Computed values

At the r2SCAN level, SiB6 [Pm-3m] shows a volume of 10.1 Å³ per atom. Experimentally, it has a volume of 10.06 Å³/atom (diffraction).